According to SevenNet-l3i5 (machine-learned potential), zinc metaborate (ZnB2O4) (Cccm) has a volume of 8.6 Å³ per atom.
According to PBEsol+D3, BiPS2I2 (Pm) has a volume of 29.3 Å³ per atom.
Experimentally, CuInO2 (R-3m) has a volume of 13.60 Å³/atom (diffraction). According to AM05, delafossite CuInO2 (R-3m) has a volume of 13.7 Å³ per atom.
At the PBEsol level, Mg1 Se2 Zn1 (P-4m2) shows a volume of 24.2 Å³ per atom.
According to r²SCAN+D3(BJ)-ATM, Fr2 I6 In1 Sc1 (Fm-3m) has a volume of 46.5 Å³ per atom.
At the PET-MAD-S 1.6 (machine-learned potential) level, Al2 B1 Ga1 N4 (I-4) ((001)-plane biaxial strain: -2%) shows a volume of 9.1 Å³ per atom.
At the PET-MAD-S 1.6 (machine-learned potential) level, Pb1 Se1 Te4 Zn4 (I4/mmm) shows a volume of 24.9 Å³ per atom.
At the PBEsol level, LaCuOTe (P4/nmm) shows a volume of 19.6 Å³ per atom.
According to PET-MAD-S 1.6 (machine-learned potential), Al1 C2 Ge1 Mo4 (P-6m2) has a volume of 13.4 Å³ per atom.
Experimentally, unstrained AlN (P63mc) has a volume of 10.43 Å³/atom (diffraction). According to PBEsol, B1 aluminum nitride ((001)-plane biaxial strain: -3.6%) has a volume of 7.9 Å³ per atom.
At the HISS level, Ag1 Pd1 Pt1 Ta1 (I-4m2) shows a volume of 15.7 Å³ per atom.
At the vdW-DF-cx level, Ag3 Au1 La2 (Pmm2) shows a volume of 23.1 Å³ per atom.
At the PET-OMat-S (machine-learned potential) level, TaV3CN3 (P4mm) shows a volume of 9.5 Å³ per atom.
At the LDA level, Rb2Mg2PBi (P4mm) shows a volume of 29.3 Å³ per atom.
At the PET-OMAD-S (machine-learned potential) level, Al2 As2 Ga2 P1 Sb1 (P2) shows a volume of 23.6 Å³ per atom.
At the PBEsol level, Ag1 Cu2 Pd6 Zn3 (P-1) shows a volume of 13.9 Å³ per atom.
At the PET-MAD-S 1.6 (machine-learned potential) level, Au2 Mg2 Y1 (I4/mmm) shows a volume of 21.5 Å³ per atom.
When unstrained AlPO4 (P3121) is measured, the volume is 12.86 Å³/atom (diffraction). According to PBEsol, aluminum phosphate (AlPO4) (P21) ((001)-plane biaxial strain: -2.4%) has a volume of 15.2 Å³ per atom.
According to optB88-vdW, Ca1 Cs2 F2 H2 (I4/mmm) has a volume of 22.4 Å³ per atom.
At the PBEsol level, ZrTiGe (I4/mmm) shows a volume of 17.6 Å³ per atom.
According to HSE06, In5 N3 P2 (R-3m) has a volume of 15.5 Å³ per atom.
According to BEEF-vdW, MgLaAgIn (F-43m) has a volume of 25.8 Å³ per atom.
At the GFN1-xTB (tight binding) level, Si5C (Imm2) (at 6 GPa) shows a volume of 16.9 Å³ per atom.
At the HSE06 level, Ca1 Sn2 (P-3m1) (+3% [11-20] uniaxial strain) shows a volume of 30.7 Å³ per atom.